Q: What does r²SCAN+rVV10 give for the orthorhombic Cu2GeSe3(010) surface (11.9 Å film)?
A: The theoretical VBM–CBM gap is 0.0 eV.
In experiments on bulk Cu2GeSe3 (Imm2), the band gap is 0.78 eV.

Q: What does PBEsol give for the rhombohedral In4NP2As(11-20) surface [No. 160] (4.0 Å film)?
A: The theoretical VBM–CBM gap is 1.6 eV.

Task: estimate the r²SCAN+rVV10 result for monoclinic HfCl4 [No. 13].
Answer: theoretical VBM–CBM gap 4.3 eV

Q: What does PBEsol give for the monoclinic Co2AgLiO4(010) surface [No. 12] (7.1 Å film) (remark: doubtful)?
A: The theoretical VBM–CBM gap is 0.0 eV.

Q: What does HSE06@PBE give for monoclinic Ge2SiP3 [No. 8]?
A: The theoretical VBM–CBM gap is 0.7 eV.

Task: estimate the PBE result for orthorhombic Ti2WNbO8 [No. 71].
Answer: theoretical VBM–CBM gap 0.0 eV

Q: What does r2SCAN give for the tetragonal InAgSe2(110) surface (6.6 Å film)?
A: The theoretical VBM–CBM gap is 1.8 eV.
When bulk InAgSe2 (I-42d) is measured, the band gap is 1.2 eV (powder, optical band gap).

Q: What does PBEsol give for the (100) surface of Zr4CAs4 [I4/mmm] (9.3 Å film)?
A: The theoretical VBM–CBM gap is 0.3 eV.